TiRhCoAl in P4mm, (110) surface plane, 6.4 Å thick layer | r2SCAN meta-GGA | electron work function 4.7 eV
YNiAl in P-62m | r2SCAN meta-GGA | average DOS within approximately ±0.4 eV of the Fermi level 0.695 states/eV per atom
CsCNO in Pnma, (010) surface plane, 9.6 Å thick layer | DFT (PBEsol) | VBM depth below vacuum 5.5 eV
ordered W$_{0.5}$Mo$_{0.5}$ in Cmmm, (010) surface plane, 6.7 Å thick layer | RPBE | electron work function 4.6 eV
GdScSi$_{2}$ in Amm2, (110) surface plane, 8.4 Å thick layer | DFT (PBE) | average DOS within approximately ±0.2 eV of the Fermi level 0.646 states/eV per atom | electron spin polarization in an energy window around E$_{F}$ 0.44 % | largest local spin magnetic moment μ$_{spin}$ 6.978 μB
hexagonal TiB$_{2}$, (11$\bar{2}$0) surface plane, 10.6 Å thick layer | DFT (PBE) | average DOS within approximately ±0.2 eV of the Fermi level 0.452 states/eV per atom
W4SSe7 in P3m1, neutral Cu interstitial, 36-atom cell | PBE+D3(BJ) | theoretical largest spacing between adjacent energy levels near the Fermi level 0.616 eV | theoretical ε(lowest unoccupied) − ε(highest occupied) 0.000 eV
InGaS$_{3}$ in C2/m, (001) surface plane, 14.0 Å thick layer | r2SCAN meta-GGA (remark: doubtful: the gap is so narrow that the bands may be crossed or inverted) | theoretical band gap E$_{g}$ 0.1 eV; vs lab value: bulk InGaS3 (P61): band gap = 2.73 eV (imaging spectroscopic ellipsometry)
face-centered cubic Pt | DFT-LDA | longitudinal wave velocity of the polycrystalline aggregate 4.276 km s⁻¹ | transverse sound velocity v$_{t}$ of the polycrystalline aggregate 1.758 km s⁻¹ | θ$_{D}$ from elastic constants 241.7 K; vs lab value: longitudinal speed of sound = 3.96 km/s (polycrystal, 293 K), transverse speed of sound = 1730 m/s (293 K), Debye temperature = 230 K (fcc)
B2 AuZn, (110) surface plane, 13.5 Å thick layer | r2SCAN meta-GGA (remark: doubtful: it includes the strain energy of another functional's geometry) | surface formation energy 1.0 J m⁻²
ordered Al$_{0.125}$In$_{0.125}$Ga$_{0.75}$Sb in F$\bar{4}$3m | r2SCAN meta-GGA | harmonic average of the effective mass of holes over crystal directions 0.064 m_e | E$_{mix}$ (ref. AlGa$_{3}$Sb$_{4}$ and InGa$_{3}$Sb$_{4}$, both P$\bar{4}$3m) 2.463 meV/atom
LiRhAl2 in Fm-3m, Si substituting for Al, 1 in 16 | BLYP | average DOS within approximately ±0.4 eV of the Fermi level 0.358 states/eV per atom